DFT results

r²SCAN+U gives CrRh₃O₆ (Pbca) a formation energy from the elements of -1.3 eV atom⁻¹.
r²SCAN+U predicts that CoV₂O₄ (I4₁/amd) has a formation energy from the elements of -2.2 eV atom⁻¹.
r²SCAN gives YMo (P4/nmm) a formation energy from the elements of 0.1 eV atom⁻¹.
r²SCAN gives AgIn(SeO4)2 (C2/m) a formation energy from the elements of -0.9 eV atom⁻¹.
r²SCAN predicts that AlHf₂O₃ (P1̄) has a formation energy from the elements of -2.9 eV atom⁻¹.
r²SCAN+U gives NiCoO₃ (R3) a formation energy from the elements of -1.0 eV atom⁻¹.
r²SCAN predicts that FeCoB (P4/mbm) has a formation energy from the elements of -0.2 eV atom⁻¹.
r²SCAN+U predicts that La3Mn2Os3O14 (C2) has a formation energy from the elements of -2.3 eV atom⁻¹.
r²SCAN+rVV10 predicts that ScZrF₇ (Imm2) has a formation energy from the elements of -4.2 eV atom⁻¹.
r²SCAN gives SrMnN (Cmcm) a formation energy from the elements of -0.6 eV atom⁻¹.
r²SCAN+rVV10 predicts that ScTi₃Sb₄ (R3̄m) has a formation energy from the elements of -0.7 eV atom⁻¹.
r²SCAN predicts that MnP-type IrSi (Pnma) has a formation energy from the elements of -0.7 eV atom⁻¹. As measured, IrSi (Pnma) has a formation enthalpy of -128.8 kJ/mol (powder, high-temperature direct synthesis calorimetry).